Formula & Symmetry & System & Method & Remark & Result & observed \\
\hline
MoGeSi & Cmmm & uniaxial strain ε = -1.2% along [001] & PET-MAD-S 1.6 (machine-learned potential) & - & strain energy 2.670 meV/atom; stress along the uniaxial loading direction (positive for tension) -4.938 GPa & - \\
Li2HfN2 & P-3m1 & - & DFT-PBE & - & volume per atom 10.1 Å³/atom & - \\
ordered Ge$_{0.5}$Si$_{0.5}$O$_{2}$ & F$\bar{4}$3m & - & DFT (r2SCAN) & - & volume per atom 18.7 Å³/atom & - \\
tin(IV) sulfide & P4$_{2}$/mnm & - & DFT-PBE & - & volume per atom 25.0 Å³/atom & - \\
NdVO3 & Pm-3m & - & DFT (LDA) & - & near-Fermi-level density of states (DOS, window half-width ≈ 0.2 eV) 2.162 states/eV per atom; spin polarisation in the vicinity of the Fermi level 81.47 %; largest atomic spin magnetic moment 3.279 Bohr magnetons & - \\
CdNi$_{2}$Cl$_{6}$ & - & 2D form & SCAN & - & CBM depth below vacuum 4.71 eV & - \\
cubic Y3ScHg4 & Im-3m, cubic & - & r2SCAN+SOC & - & near-Fermi-level density of states (DOS, window half-width ≈ 0.2 eV) 0.775 states/eV per atom & - \\
CdAuP$_{3}$ & C2/m & (010) biaxial strain, ε = -2% & WC & - & volume per atom 19.4 Å³/atom & - \\
Hf$_{2}$TiO$_{6}$ & Immm & - & DFT-PBE & - & cell length a 3.551 Å; b 5.000 Å; unit-cell parameter c 10.56 Å; crystallographic density D$_{x}$ 8.871 g cm⁻³; nearest-neighbor distance averaged over all atoms 2.135 Å & - \\
zinc-blende GaN & F-43m & +2.25% uniaxial strain along [001] & MACE-MPA-0 (machine-learned potential) & - & volume per atom 11.8 Å³/atom & unstrained GaN (P63mc): volume 11.52 Å³/atom (diffraction) \\
BST50 & R3m & - & r2SCAN+D3(BJ)-ATM & - & lowest optical phonon frequency at Γ (imaginary shown as negative) 102.8 cm-1; orientationally averaged electronic relative permittivity ε$_{r}$,∞ 5.445; polarization-averaged long-wavelength refractive index 2.333; extraordinary minus ordinary refractive index -0.060 & Ba0.5Sr0.5TiO3 (alloy, Pm-3m): electronic permittivity 5.43 (298 K, square of refractive index, film deposited at 25% OMR, refractive index squared), refractive index 2.45 (film, at 470 nm, 298 K) \\
Al$_{3}$P$_{2}$As & P3m1 & - & DFT (LDA) & - & transverse wave speed c$_{T}$ in a polycrystalline solid 4.024 km/s; Debye temperature from elastic wave velocities 484.7 K & - \\
Ag$_{3}$CuI$_{4}$ & P$\bar{4}$3m & (110) biaxial strain, ε = +1.6% & DFT (r2SCAN) & doubtful: it includes the strain energy of another functional's geometry & strain energy 4.308 meV/atom & - \\
ordered Ga$_{0.5}$Al$_{0.5}$As & Pmn2$_{1}$ & - & SevenNet-l3i5 (machine-learned potential) & - & ΔE$_{f}$ -0.43 eV atom⁻¹ & - \\
TiIrSi$_{2}$ & P4/mmm & - & DFT-PBEsol & - & volume per atom 13.6 Å³/atom & - \\
InGaSbAs & Pmm2 & - & PET-OMat-S (machine-learned potential) & - & ΔE$_{f}$ -0.17 eV atom⁻¹ & - \\
HfTiNb2Si4 & Pm & -1.5% biaxial strain in the (100) plane & DFT (r2SCAN) & - & theoretical E$_{gap}$ 0.00 eV & - \\
RuIr$_{2}$NbO$_{8}$ & Cmm2 & - & revPBE & - & net spin moment 0.04 μ_B/atom & - \\
SrBiO$_{2}$I & Cmcm & uniaxial strain ε = -1% along [100] & PET-OMAD-S (machine-learned potential) & - & volume per atom 22.4 Å³/atom & unstrained SrBiO2I (Cmcm): volume 22.80 Å³/atom (diffraction) \\
Ta$_{3}$Ti$_{2}$WN$_{6}$ & P3 & - & DFT-PBE & - & near-Fermi-level density of states (DOS, window half-width ≈ 0.4 eV) 0.142 states/eV per atom & - \\
TaN & I41md & -1% biaxial strain in the (001) plane & DFT (r2SCAN) & - & orientationally averaged effective hole mass (harmonic average) 0.180 m_e; strain energy 6.246 meV/atom; direction-averaged in-plane stress σ$_{ip}$ (positive for tension) -9.147 GPa & - \\
Mn2Fe3 & Fmmm & - & DFT-PBEsol & - & near-Fermi-level density of states (DOS, window half-width ≈ 0.2 eV) 1.316 states/eV per atom; spin polarisation in the vicinity of the Fermi level 47.44 %; largest atomic spin magnetic moment 2.215 Bohr magnetons & - \\
Be5Sc & P6/mmm & - & RPBE & - & near-Fermi-level density of states (DOS, window half-width ≈ 0.2 eV) 0.260 states/eV per atom & - \\
titania-II & - & - & GFN1-xTB (tight binding) & - & theoretical E$_{gap}$ 2.03 eV & TiO2 (Pbcn): optical gap 3.18 eV (nanostructure, roughly, taken as an indirect gap, at an unstated temperature, by EELS and diffuse reflectance, on a nanocrystalline powder) \\
scandium(III) selenide & Pnma & - & DFT (r2SCAN) & - & electron effective mass m* 0.58 m_e & - \\
RbInTe$_{2}$ & I4/mcm & - & DFT (r2SCAN) & - & ΔE$_{f}$ -0.91 eV atom⁻¹ & - \\
CaCdMn$_{2}$Bi$_{4}$ & Pmm2 & - & DFT (r2SCAN) & - & net spin moment 0.00 μ_B/atom & - \\
Ti$_{4}$HfCN$_{4}$ & R3m & (0001) biaxial strain, ε = -2.25% & DFT (LDA) & - & volume per atom 9.4 Å³/atom & - \\
ordered Zr$_{0.5}$Ti$_{0.5}$S$_{2}$ & P$\bar{3}$m1 & (0001) biaxial strain, ε = +3% & DFT (LDA) & - & strain energy 16.90 meV/atom; direction-averaged in-plane stress σ$_{ip}$ (positive for tension) 4.583 GPa & - \\
In$_{2}$BSb$_{3}$ & Imm2 & uniaxial strain ε = +2.4% along [001] & PBE+D3(BJ) & - & volume per atom 28.7 Å³/atom & - \\
eta-AuSn$_{4}$ & Ccce & - & DFT-PBEsol & - & crystallographic density D$_{x}$ 8.984 g cm⁻³; nearest-neighbor distance averaged over all atoms 2.856 Å; cell length a 6.559 Å; b 11.75 Å; unit-cell parameter c 6.444 Å; mean distance d$_{avg}$ of the 8 nearest atoms from the Au site 2.873 Å & a = 6.516 Å (298 K, Bond X-ray diffractometry, on the paper's own axes); AuSn4 (η, PtSn4 type, Aea2): density 9.2 g/cm³ \\
NbMo$_{3}$S$_{7}$Se & Pm & (001) biaxial strain, ε = -3% & r2SCAN+rVV10 & - & near-Fermi-level density of states (DOS, window half-width ≈ 0.4 eV) 0.307 states/eV per atom & - \\